{"compound": "GeSi3O8", "space_group": "Pmmm", "system": "at 10 gigapascals", "method": "PET-OMAD-S (machine-learned potential)", "volume per atom [Å^3/atom]": 8.0}
{"compound": "Cd2SnSiO6", "space_group": "R3", "method": "PET-OMat-S (machine-learned potential)", "volume per atom [Å^3/atom]": 12.1}
{"compound": "MgZn3O4", "space_group": "Cm", "method": "DFT-PBEsol", "volume per atom [Å^3/atom]": 11.9}
{"compound": "4H-SiC", "space_group": "P63mc", "system": "-2.4% biaxial strain in the (0001) plane", "method": "GFN1-xTB (tight binding)", "volume per atom [Å^3/atom]": 10.9, "experimental value": "unstrained SiC (R3m): volume = 10.33 Å³/atom (diffraction)"}
{"compound": "Mn3HgSeSTe2", "space_group": "P3m1", "method": "DFT-PBEsol", "volume per atom [Å^3/atom]": 27.2}
{"compound": "cubic double perovskite Ba2BiTaO6", "method": "PET-OMat-S (machine-learned potential)", "volume per atom [Å^3/atom]": 16.4}
{"compound": "magnesium orthosilicate", "space_group": "P-3m1", "system": "under uniaxial strain of +2% in the [0001] direction", "method": "DFT-PBEsol", "volume per atom [Å^3/atom]": 10.6, "experimental value": "unstrained Mg2SiO4 (Pnma): volume = 10.33 Å³/atom (298 K, diffraction)"}
{"compound": "Mg2SnGeN4", "space_group": "Pc", "system": "-1% uniaxial strain along [001]", "method": "DFT-PBEsol", "volume per atom [Å^3/atom]": 12.8}